DFT results

beta-tin nitride (P63/m); DFT-LDA; V/N: 15.9 Å^3/atom
In2GaSb3 (P3m1); RPBE; V/N: 36.0 Å^3/atom
Na2Sb2O3S3 (R3); GGA-PBEsol; V/N: 18.5 Å^3/atom
Sr2MnFeO6 (Fm-3m); GGA-PBE; V/N: 11.6 Å^3/atom
Pt2NiSb2 (Ibam); GGA-PBE; V/N: 18.1 Å^3/atom
cubic niobium nitride; PET-MAD-S 1.6 (machine-learned potential); V/N: 10.8 Å^3/atom [lab value: volume = 10.52 Å³/atom (diffraction)]
CuScO2 (P-6m2); r²SCAN; V/N: 12.2 Å^3/atom [lab value: CuScO2 (P63/mmc): volume = 12.79 Å³/atom (300 K, diffraction)]
MnCdC2O6 (R-3); GGA-PBEsol; V/N: 10.7 Å^3/atom
half-Heusler yttrium platinum bismuthide; CHGNet 0.3.0 (machine-learned potential); V/N: 25.8 Å^3/atom
GeSi2C2Sn (P3m1), +3.6% biaxial strain in the (0001) plane; PET-MAD-S 1.6 (machine-learned potential); V/N: 16.3 Å^3/atom
molybdenum, at 20 GPa; MACE-MPA-0 (machine-learned potential); V/N: 14.8 Å^3/atom [lab value: Mo (Im-3m) at ambient pressure: volume = 15.59 Å³/atom (diffraction)]
Li2TaNbO6 (C2), -0.5% uniaxial strain along [001]; GGA-PBEsol; V/N: 11.8 Å^3/atom
niobium phosphide (I41md), at 6 GPa; GGA-PBE; V/N: 15.7 Å^3/atom
ScCdInO4 (R3m), at 10 GPa; r²SCAN; V/N: 12.9 Å^3/atom
Hf2RuNb2N5 (R3m); GGA-PBEsol; V/N: 10.6 Å^3/atom
HfSi3O8 (Fmm2), at 3 GPa; GGA-PBE; V/N: 20.0 Å^3/atom
Cu6InBi (Pmm2), +1.2% biaxial strain in the (001) plane; GGA-PBE; V/N: 15.7 Å^3/atom
Ba3RhNbO7 (I4mm); GGA-PBEsol; V/N: 14.7 Å^3/atom
zinc-blende gallium nitride, at 4.5 GPa; LAK; V/N: 11.5 Å^3/atom [lab value: GaN (P63mc) at ambient pressure: volume = 11.52 Å³/atom (diffraction)]
Fe2SeTe (Pmmn); SevenNet-0 (machine-learned potential) (remark: doubtful: it relaxed to a cell whose proportions differ from the given one's by over 8%); V/N: 16.7 Å^3/atom
YInAl2N4 (Pmmm), at 5 GPa; GGA-PBEsol; V/N: 11.0 Å^3/atom
CdSbTe3 (C2/m); PBE+D3(BJ); V/N: 32.8 Å^3/atom
Si3C2Sn (I-4m2), at 20 GPa; GGA-PBE; V/N: 13.3 Å^3/atom
SrCaFeTaO6 (F-43m); MACE-MPA-0 (machine-learned potential); V/N: 12.8 Å^3/atom
TiTa2NbC4 (P2/m), +1.6% uniaxial strain along [010]; GGA-PBE; V/N: 11.1 Å^3/atom
scheelite-type calcium selenate; PET-OMat-S (machine-learned potential); V/N: 13.0 Å^3/atom
alpha-LiAlO2 (R-3m); MACE-MPA-0 (machine-learned potential); V/N: 8.3 Å^3/atom [lab value: LiAlO2 (P41212): volume = 10.52 Å³/atom (diffraction)]
Ga2PSb (P3m1); PET-OMAD-S (machine-learned potential); V/N: 24.1 Å^3/atom
LaScBiAlO6 (R3); GGA-PBE; V/N: 13.4 Å^3/atom
NiCoPd (P3m1); GGA-PBE; V/N: 12.6 Å^3/atom
La2Mn3AuSi4 (P-4m2), +1% biaxial strain in the (001) plane; DFT-LDA; V/N: 16.8 Å^3/atom
RbAgIn2Br8 (P-1); GGA-PBE; V/N: 33.8 Å^3/atom